{"compound": "Al1 B1 O3", "space_group": "P6_322, no. 182", "measured": "Al1 B1 O3 (R-3c): volume = 7.91 Å³/atom (diffraction)", "method": "HSE06", "volume [Å³ per atom]": 8.1}
{"compound": "Cu3 S3 Te1 V1", "space_group": "R3m, no. 160", "system": "temperature: 300, grain: 50", "method": "r2SCAN+rVV10", "lattice thermal conductivity in its best direction at 300 K by the Boltzmann equation in r2SCAN [W/(m K)]": 9.46, "mean lattice thermal conductivity with one isotope of each element at 300 K by the Boltzmann equation in r2SCAN [W/(m K)]": 9.57, "share of the heat-carrying phonons' scattering that is by four-phonon collisions at 300 K by the Boltzmann equation in r2SCAN [%]": 13.0, "free path beyond which half of the heat is carried at 300 K by the Boltzmann equation in r2SCAN [nm]": 129.1, "lattice thermal conductivity along a at 300 K by the Boltzmann equation in r2SCAN [W/(m K)]": 9.15, "lattice thermal conductivity along b at 300 K by the Boltzmann equation in r2SCAN [W/(m K)]": 9.15}
{"compound": "Nb1 O6 Ti1 V1", "space_group": "Cm, no. 8", "method": "r2SCAN", "remark": "without LO-TO splitting", "highest zone-center phonon frequency [cm⁻¹]": 833}
{"compound": "Hg1 Se4 W2", "space_group": "P-3m1, no. 164", "method": "r2SCAN+rVV10", "density [g/cm³]": 9.66, "energy above competing phases [meV/atom]": 15, "cohesive energy [eV/atom]": 4.56}
{"compound": "Be1 Br4 Se4 Zn5", "space_group": "P-42m, no. 111", "method": "HSEsol", "calculated least direct gap [eV]": 3.42, "density [g/cm³]": 4.62, "energy above competing phases [meV/atom]": 20}
{"compound": "Al1 As1 O4", "space_group": "Cmmm, no. 65", "system": "temperature: 300", "method": "r2SCAN", "lattice thermal conductivity in its best direction at 300 K by the Boltzmann equation in r2SCAN [W/(m K)]": 69.15, "mean lattice thermal conductivity with one isotope of each element at 300 K by the Boltzmann equation in r2SCAN [W/(m K)]": 49.08, "share of the heat-carrying phonons' scattering that is by four-phonon collisions at 300 K by the Boltzmann equation in r2SCAN [%]": 3.3, "free path beyond which half of the heat is carried at 300 K by the Boltzmann equation in r2SCAN [nm]": 67.0, "lattice thermal conductivity along a at 300 K by the Boltzmann equation in r2SCAN [W/(m K)]": 25.68, "lattice thermal conductivity along b at 300 K by the Boltzmann equation in r2SCAN [W/(m K)]": 52.11}
{"compound": "F1 Tl1", "space_group": "Cmcm, no. 63", "measured": "F1 Tl1 (Pbcm): formation enthalpy = -325 kJ/mol (298 K)", "method": "rev-vdW-DF2", "formation energy [eV per atom]": -1.77}
{"compound": "Ba1 Sn2 Te3", "space_group": "P-3m1, no. 164", "method": "TASK", "calculated excess of the least direct gap over the band gap in TASK [eV]": 0.00}